formula  symmetry  case  functional  remark  result  measured
NaCl-type SnTe  -  (110) surface plane, 9.1 Å film  hybrid DFT (HSE06)  -  computed band-gap energy 0.97 eV  bulk SnTe (rock salt, Fm-3m): band gap = 0.18 eV
BiNbO8Si2  #119  (100) surface plane, 10.3 Å film  DFT (PBE)  -  average distance from each atom to its closest neighbor 1.742 angstrom; separation of the film's two opposite outermost atomic planes 9.212 angstrom; minimum interatomic distance 1.615 angstrom  -
ordered Sn0.5Ge0.5N  #46  (010) surface plane, 3.8 Å film  DFT (r2SCAN)  -  electron affinity 4.03 eV  -
ordered Cs2Te0.5Se2.5  #8  -  revTPSS  doubtful: it includes the strain energy of another functional's geometry  excess enthalpy over a mechanical mixture of Cc Cs2Te3 and Cc Cs2Se3 -25.94 meV per atom  -
Ta  -  (110) film, about 9 Å thick, with Nb for the outermost Ta  DFT (PBE)  -  workfunction 4.54 eV  -
epsilon-Ag3Sn  #59  -  PBE+D3(BJ)  -  density of electronic states g(E) within roughly 0.2 eV on either side of the Fermi level 0.290 states/eV per atom  -
CdGa4MgO8  #160  -  DFT (PBEsol)  -  computed band-gap energy 1.38 eV  -
Br3CsF3In2Rb  #160  -  PET-MAD-S 1.6 (machine-learned potential)  doubtful: the cell and its end members may not have kept one structure  excess enthalpy over a mechanical mixture of R3m Cs2In2Br3F3 and R3m Rb2In2Br3F3 4.631 meV per atom  -
Sn2Sb2Se5  Cm  -  PET-MAD-S 1.6 (machine-learned potential)  -  frequency of the lowest Γ-point optical mode (negative values denote imaginary frequencies) -86.94 cm-1  -
Ba2HfS6Zr  #14  -  rSCAN  doubtful: it includes the strain energy of another functional's geometry  excess enthalpy over a mechanical mixture of Pnma BaZrS3 and Pnma BaHfS3 -0.233 meV per atom  -
MoSi2-type PdTi2  #139  (110) surface plane, 8.8 Å film  DFT (PBE)  -  workfunction 4.01 eV  -
FeCoB2  Pmc21  (010) surface, 7.8 Å film  DFT (PBEsol)  -  average distance from each atom to its closest neighbor 1.911 angstrom; separation of the film's two opposite outermost atomic planes 6.728 angstrom; minimum interatomic distance 1.709 angstrom  -
MnMo  #65  (010) surface plane, 4.2 Å film  WC  -  workfunction 4.26 eV  -
Co3Ni2Si10  #166  Au_Ni, 16.7% Au  DFT (r2SCAN)  -  a-axis lattice constant 3.794 angstrom; lattice constant c 46.59 angstrom; doped-site bond distance d_avg, averaged over the 8 nearest neighbours 2.507 angstrom; atomic volume change ΔΩ/Ω_0 2.124 %  -
CGeSi3  #8  -  GFN1-xTB (tight binding)  -  average volume per atom 17.7 Å³/atom  -
AsFeLi  #129  (100) surface plane, 9.3 Å film  SevenNet-l3i5 (machine-learned potential)  -  specific surface energy 0.84 J/m2  -
HfPtS4  #10  -  DFT (PBEsol)  -  conduction-band effective mass 0.43 m_e  -
MgS4SeZn4  #160  (11-20) surface plane, 7.8 Å film  PBEsol+D3  -  electron affinity 3.29 eV  -
zinc-blende CdSe  F-43m  -  DFT (LDA)  -  average volume per atom 27.5 Å³/atom  CdSe (P63mc): volume = 28.05 Å³/atom (diffraction)
CN2TiW2  #187  (11-20) surface plane, 8.6 Å film  DFT (PBE)  -  workfunction 4.41 eV  -
CrB-type CaSi  -  (001) surface plane, 5.8 Å film  optB88-vdW  -  computed band-gap energy 0.00 eV  -
HfNb2O8Zr  #121  -  RPBE  -  ΔE_f -2.75 eV/atom  -
NiSn2Zn  #164  (10-10) surface plane, 11.0 Å film  DFT (PBE)  -  average distance from each atom to its closest neighbor 2.569 angstrom; separation of the film's two opposite outermost atomic planes 9.457 angstrom; minimum interatomic distance 2.528 angstrom  -
AgGaMg2Se4  #31  -  PET-MAD-S 1.6 (machine-learned potential)  -  average volume per atom 25.7 Å³/atom  -
Ru  #225  Co_Ru, 1 in 27  DFT (r2SCAN)  -  substitution energy E_sub 0.58 eV  -
Ga2Nb3  #127  -  PET-OMat-S (machine-learned potential)  -  average volume per atom 17.1 Å³/atom  volume = 16.77 Å³/atom (diffraction)
Ge2MoSi2W  #8  -  PET-OMat-S (machine-learned potential)  -  modulus of rigidity (Hill average) 137.4 GPa; aggregate Young's modulus Y (VRH) 328.7 GPa  -
MoSeTe3W  #156  neutral V_Mo, 24-atom cell, from the pure elements  DFT (PBE)  doubtful: it includes the strain energy of another functional's geometry  formation energy E_f 3.63 eV  -
CdI2-type PtSe2  -  2D slab, 1 layer  rev-vdW-DF2  -  computed band-gap energy 1.35 eV  PtSe2 (1T bilayer, P-3m1): band gap = 0.62 eV (few layers, film, 2 layers, scanning tunneling spectroscopy)
NbS4W  #59  -  optB88-vdW  -  density of electronic states g(E) within roughly 0.4 eV on either side of the Fermi level 0.435 states/eV per atom  -
MgO4Sn3  #11  -  WC  -  ΔE_f -1.61 eV/atom  -
CuK4NaSb2  #166  -  DFT (PBEsol)  doubtful: the cell and its end members may not have kept one structure  excess enthalpy over a mechanical mixture of R-3m K5CuSb2 and R-3m Na5CuSb2 36.06 meV per atom  -